Computed values

1. InAl3Sb4 (R3m): DFT-PBE formation energy -0.17 eV per atom
2. Mg5ZnS5Se (P2): PET-OMAD-S (machine-learned potential) shear modulus (Hill average) 18.00 GPa, Young's modulus (Hill average) 48.82 GPa, Poisson's ratio (Hill average) 0.356, longitudinal speed of sound in a polycrystal 5.544 km/s, transverse speed of sound in a polycrystal 2.622 km/s, elastic Debye temperature 311.0 K
3. Ca3PCl3 perovskite, [110], [001] shear strain component = +2.4%: PBE+D3 calculated band gap 1.72 eV
4. rhombohedral zinc metasilicate (R32): rigid-ion Morse (force field) bulk modulus 220 GPa; vs expt.: ZnSiO3 (ilmenite): bulk modulus 216 GPa (K' assumed 4, static compression XRD)
5. trigonal Ga3Al3P2As4 (P3m1), [1-100], [0001] shear strain component = +2.25%: optB88-vdW calculated smallest direct gap 1.083 eV
6. lithium fluoride: DFT-PBEsol (remark: without LO-TO splitting) highest zone-center phonon 315 cm⁻¹; vs expt.: highest zone-centre phonon 305.2 cm⁻¹
7. chalcopyrite AgInS2 (I-42d), -1% biaxial strain in the (110) plane: DFT-PBEsol volume 23.6 Å³ per atom; vs expt.: unstrained AgInS2 (I-42d): volume 24.16 Å³/atom (diffraction)
8. tetragonal RbH8InN4 (P4/n), (001) biaxial strain, ε = -1.5%: PBE0@PBE calculated band gap 4.61 eV
9. tetragonal Cs2AuInI6 (P4/mmm): PET-OMAD-S (machine-learned potential) formation energy -0.94 eV per atom
10. Co2P (Fm-3m), +2.25% biaxial strain in the (001) plane: DFT-PBEsol lowest optical phonon at the zone centre (negative if imaginary) 276.7 cm⁻¹
11. orthorhombic NbOSe (Cmmm): DFT-PBEsol density of states within about 0.2 eV of the Fermi level 0.525 states/eV per atom
12. trigonal germanium(IV) oxide (P3121), pressurized to 6 GPa: PW91 enthalpy relative to the P6222 structure -186.4 meV/atom
13. rhombohedral TiFeO3 (R3c): PW91 (remark: doubtful: it includes the strain energy of another functional's geometry) energy relative to the Cmcm structure -105.3 meV/atom
14. monoclinic Y4AsO4Cl (P2/m), under uniaxial strain of +1% in the [010] direction: DFT-r2SCAN longest distance from Y to its first shell of neighbours 2.361 Å, mean transverse strain -0.275 %
15. InSc2N3 (P3m1): DFT-PBEsol density 4.667 g/cm³, mean distance to the nearest neighbour 2.100 Å, lattice constant a 3.471 Å, lattice constant c 8.416 Å, mean distance from the Sc site to its 4 nearest neighbours 2.101 Å
16. orthorhombic TaVWN3 (Amm2), under uniaxial strain of -2.4% in the [001] direction: DFT-PBEsol volume 9.6 Å³ per atom